Measurements on Ag8SnSe6 (Pmn21) find a volume of 22.80 Å³/atom (diffraction). Within LAK, Ag8SnSe6 (space group Pmn2_1, #31) (remark: it relaxed far from the starting structure) is found to have a volume of 25.4 Å³ per atom. Experimentally, Co2MnSn (Fm-3m) has a saturation moment per atom of 1.27 μB (saturation magnetisation). Heusler Co2MnSn was studied in r²SCAN+rVV10, where its magnetic moment equals 1.29 μB per atom.